DFT results

Q: What does r2SCAN+rVV10 give for Al2GeTe (Pmc21)?
A: The net magnetic moment is 0.00 μB/atom.

Task: estimate the r2SCAN+D4 result for Ge2Te3 (P-31m).
Answer: barrier to sliding 1.74 meV/Å²

Task: estimate the r2SCAN meta-GGA result for a dilute Rb solute in TaNb2W2 (Cmcm).
Answer: heat of solution of Rb 7.40 eV, heat of solution of Rb at saturation 7.40 eV and change of volume by one atom of Rb 10.3 Å³

Q: What does r2SCAN, Reuss's bound at 300 K give for ZnAg2SiTe4 (I-4)?
A: The Reuss bulk modulus at 300 K by r2SCAN is 45.0 GPa.

Task: estimate the r2SCAN, from the Fermi surface result for Al5Co6Mn (Cmmm).
Answer: mean plasma frequency 2.92 eV

Q: What does an optimally tuned hybrid (PBE-based) give for ZnCu2SiSe2S2 (C2)?
A: The tuned share of exact exchange at short range is 26.6 % and the spread of the Wannier function that it's tuned on is 0.78 Å².

Q: What does r2SCAN meta-GGA give for neutral V_{S} in PbGe3S4 (Pm) (at the S-rich extreme)?
A: The formation energy is 2.06 eV.

Q: What does r2SCAN+rVV10 give for Hf3C2O (C2/m)?
A: The formation energy is -1.72 eV/atom.

Q: What does r2SCAN meta-GGA give for a dilute Y solute in MgSi (P21/m)?
A: The heat of solution of Y is -1.78 eV, the heat of solution of Y at saturation is 0.16 eV and the change of volume by one atom of Y is 5.9 Å³.

Task: estimate the r2SCAN meta-GGA result for the Pt4Mg7Ca3 (40-1) surface (C2/m).
Answer: work function 2.99 eV

Q: What does HSE06 hybrid DFT give for BaLa3Sc4O11(OH) (Pm)?
A: The computed band gap is 5.83 eV.

Q: What does HSE06 hybrid DFT give for ZnGa2GeN4 (I-42m)?
A: The computed least direct gap is 2.99 eV.
As measured, ZnGa2GeN4 (alloy, P63mc) has a band gap of 3.02 eV.

Task: estimate the r2SCAN meta-GGA result for Al4GaCu7 (P-1).
Answer: shear modulus 69 GPa and Young's modulus 178 GPa

Task: estimate the r2SCAN meta-GGA result for AlRhNi (P-3m1).
Answer: largest atomic moment 0.81 μB, magnetisation 0.00 T, size of the spin polarisation at Fermi level 0.00 % and lead of parallel spins over the best other order -28 meV per magnetic atom

Q: What does r2SCAN meta-GGA give for Sn2Rh2Ca (P4/nmm)?
A: The bulk modulus is 106 GPa.

Task: estimate the HSE06+D3 result for Sn3S4 (C2/m).
Answer: computed least direct gap 0.65 eV, computed band gap with spin-orbit coupling 0.64 eV, density 4.98 g/cm³ and energy above competing phases 93 meV/atom